Cs2IrCl6 (Fm-3m): calculated and measured properties

Lattice constant a. Experiment gives 10.212 Å. Calculations give 10.11 Å with DFT-PBEsol.